Simulation summary

formula & symmetry & case & functional & remark & highest phonon wavenumber at q = 0 (without LO–TO splitting) [cm-1] & measured \\
\hline
Cl (chlorine) & Cmce & - & HSE06+D3 & without LO-TO splitting & 560 & highest zone-centre phonon = 540 cm⁻¹ (15 K, Raman spectroscopy) \\
Al3Ga2In2Sb7 & R3m & - & PET-OMat-S (machine-learned potential) & without LO-TO splitting & 310 & - \\
InPb & P4/mmm & on the lattice of InSn & DFT-HSE06 & without LO-TO splitting & 83 & - \\
alpha-lithium nitridoborate & - & at 5 gigapascals & SOGGA & without LO-TO splitting & 1735 & - \\
InAu2LaO4 & P-3m1 & - & DFT-r2SCAN & without LO-TO splitting & 662 & - \\
AlCuMn & P4/nmm & - & MACE-MPA-0 (machine-learned potential) & without LO-TO splitting & 286 & - \\
CuK2RbCsAs2 & R3m & - & DFT-r2SCAN & without LO-TO splitting & 324 & - \\
In2Al5P3As4 & R3m & -4.5% uniaxial strain along [0001], other dimensions held & DFT-PBEsol & without LO-TO splitting & 472 & - \\
TlCaSbBr2Cl4 & C2 & uniaxial [001] strain of +1.5% & DFT-PBEsol & without LO-TO splitting & 238 & - \\
Be3CdS2Se2 & R3m & on the lattice of Be3ZnS2Se2 & DFT-r2SCAN & without LO-TO splitting & 667 & - \\
SnZrS3Se & C2/m & - & DFT-PBEsol & without LO-TO splitting & 314 & - \\
ordered VNi2Al1.5Ga1.5 & I4/mmm & - & DFT-PBEsol & without LO-TO splitting & 339 & - \\
CaAs2O6 & P-31m & - & DFT-PBEsol & without LO-TO splitting & 729 & - \\
SnPb3S2Se2 & Cmmm & - & DFT-r2SCAN & without LO-TO splitting & 216 & - \\
NiMo & P4/nmm & with the lattice vectors of TaNi & DFT-PBEsol & without LO-TO splitting & 182 & - \\
ordered CdS0.2Se0.6Te0.2 & Imm2 & - & Stillinger-Weber (force field) & without LO-TO splitting & 364 & - \\